DFT results

derived from a Pourbaix diagram (r²SCAN+U, with tabulated energies of ions and oxides) predicts that Ni$_2$FeTaO$_6$ (R3) has a largest driving force per Ni atom to decompose in water at pH 14 from 0.6 to 1.5 V of 0.47 eV.